First-principles data

1. Ti5Ge2Si (Fmmm, #69): r2SCAN+SOC density of states within about 0.4 eV of the Fermi level 1.011 states/eV per atom
2. Ti5RhCo4 (P4/mmm, #123): PBEsol spin polarisation near the Fermi level 6.59 %, shear modulus (Hill average) 52.74 GPa, Young's modulus (Hill average) 144.5 GPa, elastic constant C11 247.5 GPa, elastic constant C12 132.9 GPa, elastic constant C13 166.4 GPa
3. BiGaO2S (P4mm, #99), As substituting for S, 1 out of 6: WC net spin moment of the cell 1 μB, largest spin moment on one atom 0.533 μB
4. Sc4PdNi2Cu (R-3m, #166), Zn substituting for Pd, 1 out of 4: vdW-DF3-opt1 density of states within about 0.4 eV of the Fermi level 0.735 states/eV per atom
5. Fe7Ir (I4/mmm, #139): PBEsol+DMFT largest lasting moment of a d shell in the paramagnet 2.026 μB, largest instantaneous moment of a d shell 2.463 μB
6. Na2PtC6N6 (P-31m, #162): PBEsol shear modulus (Hill average) 9.07 GPa, Young's modulus (Hill average) 23.66 GPa, elastic constant C11 24.98 GPa, elastic constant C12 13.35 GPa, elastic constant C13 18.62 GPa, elastic constant C33 37.97 GPa
7. USeO5 (P21/m): r2SCAN+D3(BJ) lattice constant a 4.239 Å, lattice constant b 9.319 Å, lattice constant c 5.352 Å, density 6.254 g/cm³, mean distance to the nearest neighbour 1.738 Å, β of the conventional cell 94.42 °; vs expt.: a = 5.408, b = 9.278, c = 4.255 Å (diffraction, on the paper's own axes)
8. In5AlP4As2 (P-4m2, #115): r2SCAN lattice constant a 4.170 Å, lattice constant c 17.70 Å
9. FePd2Au (P4/mmm, #123), Mn substituting for Fe, 1 out of 8: PBEsol lattice constant a 2.773 Å, lattice constant c 7.577 Å, mean distance from the doped site to its 12 nearest neighbours 2.683 Å, change in volume per atom 0.361 %
10. TaPtCuZn(110) surface (F-43m, #216), 13.0 Å thick film: AM05 work function 4.42 eV
11. Ba6PN2 (P-1, #2), neutral Ba vacancy (next to 2 N and 1 P), vs. pure elements, 36 atoms/cell: HSE06 (remark: doubtful: it includes the strain energy of another functional's geometry) formation energy 1.10 eV
12. LaSc2Ga4 (Immm), (100) surface, 8.1 Å film: SG4 (remark: doubtful: it includes the strain energy of another functional's geometry) surface energy 1.43 J/m2